| Compound | Space group | Case | Method | Calculated band gap [eV] | experimental value |
|---|---|---|---|---|---|
| orthorhombic ordered ZnSn₀.₅Ge₀.₅N₂ | Pmn2₁, no. 31 | (010) plane strained biaxially by +2.25% | hybrid DFT (HSE06) | 1.8 | - |
| monoclinic BeSn₂ZnTe₄ | C2/m, no. 12 | - | hybrid DFT (HSE06) | 0.0 | - |
| tetragonal Rb₂SrCdAs₂ | P4̄m2, no. 115 | - | HSEsol | 1.0 | - |
| PdPtSe2O6 | P-1 | -1% uniaxial strain along [001] | hybrid DFT (HSE06) | 2.6 | - |
| monoclinic NbSeS | Pm, no. 6 | - | BEEF-vdW | 0.0 | - |
| SnGeO2 | P4/nmm | - | TASK | 0.8 | - |
| monoclinic C₄H₂N₂S₄ | P2₁/c, no. 14 | at 4.5 GPa | r2SCAN+rVV10 | 0.0 | - |
| cubic Ca₂C | Fm3̄m, no. 225 | - | hybrid DFT (HSE06) | 0.8 | - |
| Nb6MoPd | Pmmm | - | DFT (r2SCAN) | 0.0 | - |
| CsK2MnSe4 | I-42m | - | RS-DDH | 1.6 | - |
| KMnCl3 | Pm-3m | -3% biaxial strain in the (111) plane, other dimensions held | HISS | 6.5 | - |
| triclinic NaC₉H₇O₇ | P1̄, no. 2 | - | DD-r2SCANH | 6.2 | - |
| B1 scandium monoselenide | - | (111) plane strained biaxially by -4.5% | GW (G0W0 from PBEsol) | 0.0 | - |
| cubic TaCo₄Au | F4̄3m, no. 216 | collinear AFM, moments changing sign from one (001) plane to the next | hybrid DFT (HSE06) | 0.0 | - |
| trigonal Ca₂PbI₆ | P3̄1m, no. 162 | - | HSE06+D3 | 4.1 | - |
| SiP2O6F2 | P-3 | - | HSE06+D3(BJ) | 8.6 | - |
| monoclinic Ni₂BC | Pm, no. 6 | - | hybrid DFT (HSE06) | 0.0 | - |
| rhombohedral Ru₂Ge₃ | R3̄c, no. 167 | (101̄0) plane strained biaxially by +1% | M11 | 5.2 | unstrained Ru2Ge3 (tetragonal (high-temperature), P-4c2): band gap 0.34 eV (high-temperature phase, from resistivity, resistivity vs temperature) |
| orthorhombic ordered Ba₀.₅Sr₀.₅Al₂Te₂Se₂ | C222, no. 21 | - | r2SCANh | 3.0 | - |
| wurtzite CdSe | P63mc | +6.75% shear strain between [0001] and [11-20] | DD-r2SCANH | 1.8 | CdSe (P63mc): band gap 1.75 eV (n-type) |
| tetragonal TiMoCo₃Al₃ | P4̄m2, no. 115 | - | hybrid DFT (HSE06) | 0.0 | - |
| hexagonal MgCdZnSe₃ | P6₃mc, no. 186 | - | evGW0@r2SCAN | 2.4 | - |
| monoclinic FeCoPt₄ | P2₁/m, no. 11 | - | DFT (r2SCAN) | 0.0 | - |
| C40H60N2O6 | P-1 | at 1 GPa | N12-SX | 1.7 | C40H60N2O6 (P-1): optical gap 1.91 eV (film, optical absorption) |